Simulation summary

crystal & symmetry & case & experimental value & theory & remark & result \\
\hline
Th₂MgO₂Te₃ & No. 139 & - & - & r2SCAN+rVV10 & - & D_calc 7.79 g/cm3; decomposition energy ΔEd (compound minus competing phases) 51 meV/atom; cohesive energy 5.83 eV/atom \\
Ba4CuScHf2O9Te & P4/nmm & - & - & r2SCAN meta-GGA & - & formation enthalpy -3.18 eV/atom \\
Lu2Mg7 & R3m & (0001) surface & - & r2SCAN meta-GGA & - & specific surface energy 0.83 J/m² \\
La₃GeTe₂ & No. 164 & - & - & rev-vdW-DF2 & - & formation enthalpy -1.40 eV/atom \\
YAlO3 & Pnma & - & YAlO3 (P63/mmc): volume = 12.34 Å³/atom (diffraction) & r2SCAN meta-GGA & - & mean atomic volume 10.2 Å^3/atom \\
Er2RhSi3 & P63/mmc & (10-12) surface & - & r2SCAN+rVV10 & - & E_vac − EF 3.47 eV \\
Ru₂SrSb₂ & No. 139 & - & - & r2SCAN meta-GGA & - & magnetic moment 0.00 Bohr magnetons per atom \\
(112) orthorhombic YLaO₃ surface & No. 62 & - & - & r2SCAN meta-GGA & - & specific surface energy 1.13 J/m² \\
(0001) OsRe₄Ta₄Ti surface & No. 166 & - & - & r2SCAN meta-GGA & - & specific surface energy 3.64 J/m² \\
SnMoW₁₃V₂As & No. 107 & - & - & r2SCAN meta-GGA & the magnetic order is undecided & magnetic moment 0.00 Bohr magnetons per atom \\
RhMgLiSi & No. 216 & - & - & r2SCAN meta-GGA & - & mean atomic volume 13.6 Å^3/atom \\
Li₄(C₆H₄BO₃)(C₆H₄O₃N)₃·4H₂O & No. 1 & - & - & r2SCAN+D4 & - & D_calc 1.61 g/cm3 \\
Al₅Ga₂Te₁₀ & No. 146 & - & - & HSE06 hybrid DFT & - & calculated minimum direct band gap 1.83 eV; calculated Eg (with SOC) 1.71 eV \\
(001) HfCd₂O₄ surface & No. 91 & - & - & r2SCAN meta-GGA & - & specific surface energy 1.04 J/m² \\
Re₃GaN₆ & No. 182 & - & - & r2SCAN meta-GGA & - & bulk modulus 213 GPa \\
Al₄LiSb₄I & No. 31 & - & - & r2SCAN+rVV10 & - & formation enthalpy -0.40 eV/atom \\